Within r2SCAN+D3(BJ)-ATM, MgVN2 in R-3m is found to have a magnetization M of 0.24 μB/atom.
A (11-20)-oriented surface of rhombohedral lanthanum nickel oxide LaNiO3 in R-3c, No. 167 (film thickness 10.8 Å) was studied in PBEsol+DMFT, where its calculated E_g equals 0.00 eV. Experiment gives bulk LaNiO3 (R-3c) a band gap of 0 eV (a metal, no gap).
Within HISS, a (010)-oriented surface of monoclinic In2HfSiO7 in Cm, No. 8 (film thickness 8.8 Å) (remark: doubtful: it includes the strain energy of another functional's geometry) is found to have a specific surface energy of 1.13 J m-2.
Within GGA-PBEsol, Pb substituting for In in In2MnZr2S6 in C2/m (1 in 6) (remark: not the ground state) is found to have a net spin magnetic moment per cell of 14 μ_B and a highest spin magnetic moment among all atomic sites of 4.058 μ_B.
A neutral iodine self-interstitial in rhombohedral cesium calcium iodide (CsCaI3) in R-3c, No. 167 (30-atom cell, chemical potentials of the pure elements) was studied in GGA-PBEsol (remark: doubtful: the cell, or its vacuum, may be too small for this result), where its defect formation enthalpy ΔH_f equals 0.64 eV.
Within HSE, a (10-10)-oriented surface of hexagonal intermetallic Y3NiZn2Al3 in P-62m, No. 189 (film thickness 12.0 Å) is found to have an E_vac − E_F of 2.95 eV.
A ruthenium-on-rhodium substitution (site 1 of 2) in tetragonal intermetallic La8Rh5Co in I-4, No. 82 (sublattice concentration 1/10) was studied in r²SCAN, where its substitutional energy equals 1.26 eV.
Within BEEF-vdW, a (10-10)-oriented surface of hexagonal intermetallic La3Pt2NiSn3 in P-62m, No. 189 (film thickness 19.7 Å) is found to have an E_vac − E_F of 3.10 eV.
Within GGA-PBEsol, Ni3PdAl4 in R3 is found to have a density of states within about 0.4 eV of the Fermi energy of 0.361 states/eV per atom and an enthalpy of mixing ΔH_mix from the P213 end members PdAl and NiAl of 21.99 meV per atom.
Within GGA-PBEsol, tetragonal intermetallic Pt2Cu3 in P4_2/m, No. 84 is found to have a lowest ω_opt(Γ) (< 0 if imaginary) of 91.43 1/cm.
orthorhombic intermetallic MgLu3Rh3Cu2 in Amm2, No. 38 was studied in PET-OMAD-S (machine-learned potential), where its cell volume per atom equals 17.5 A^3/atom.
Within r²SCAN, a (110)-oriented surface of tetragonal cadmium oxide (CdO) in I4/m, No. 87 (film thickness 12.8 Å) is found to have a valence band maximum below the vacuum level of 5.77 eV.
Within PBEsol+D3(BJ), an iodine-on-tellurium substitution (site 2 of 2) in triclinic BiTe2Br4 in P-1, No. 2 (sublattice concentration 1/8) is found to have a net spin magnetic moment per cell of 1 μ_B and a highest spin magnetic moment among all atomic sites of 0.356 μ_B.
A (010)-oriented surface of orthorhombic intermetallic BaMg5Ga2 in Immm, No. 71 (film thickness 12.2 Å) was studied in mBEEF, where its E_vac − E_F equals 3.35 eV.
Pb substituting for Cu in stannite Cu2CdSnSe4 in I-42m (1 in 8) was studied in HSE (remark: doubtful: it includes the strain energy of another functional's geometry), where its substitutional energy equals 1.54 eV.
A (11-20)-oriented surface of rhombohedral intermetallic Be6NiZn in R-3m, No. 166 (film thickness 5.5 Å) was studied in r²SCAN, where its average nearest-neighbor distance equals 2.208 Å, its height difference between the highest and lowest nuclei in the film equals 4.406 Å and its shortest interatomic distance equals 2.153 Å.
B2 ScPt was studied in HSE12, where its calculated E_g equals 0.00 eV. When ScPt (Pm-3m) is measured, the band gap is 0 eV (CsCl type, a metal, no gap).
A (110)-oriented surface of monoclinic scandium nickel silicide Sc2Ni6Si in C2/m, No. 12 (film thickness 8.6 Å) was studied in BEEF-vdW (remark: doubtful: it includes the strain energy of another functional's geometry), where its specific surface energy equals 2.00 J m-2.
Within r²SCAN, a sodium-on-vanadium substitution in Cu3Au-type VIr3 (sublattice concentration 1/8) is found to have a density of states within about 0.4 eV of the Fermi energy of 0.607 states/eV per atom.
A (0001)-oriented surface of hexagonal intermetallic UPt3 in P6_3/mmc, No. 194 (film thickness 5.0 Å) was studied in SevenNet-0 (machine-learned potential), where its specific surface energy equals 0.76 J m-2.
An iron-on-cobalt substitution in tetragonal yttrium cobalt silicide YCo2Si2 in I4/mmm, No. 139 (25% Fe-doped) was studied in HISS, where its density of states within about 0.4 eV of the Fermi energy equals 0.232 states/eV per atom.
A chromium-on-molybdenum substitution in tetragonal tantalum molybdenum nitride TaMoN in P4/nmm, No. 129 (sublattice concentration 1/8) was studied in HSE, where its substitutional energy equals 1.07 eV.
A (311)-oriented surface of cubic intermetallic VMo in Fd-3m, No. 227 (film thickness 11.0 Å) was studied in GGA-PBEsol, where its E_vac − E_F equals 3.83 eV.
Within EV93, a gallium-on-nickel substitution (site 3 of 3) in monoclinic intermetallic Pt2PdNi3 in C2, No. 5 (sublattice concentration 1/18) is found to have a density of states within about 0.4 eV of the Fermi energy of 1.284 states/eV per atom, a degree of spin polarisation around E_F of -54.84 %, a net spin magnetic moment per cell of 17.7 μ_B and a highest spin magnetic moment among all atomic sites of 0.852 μ_B.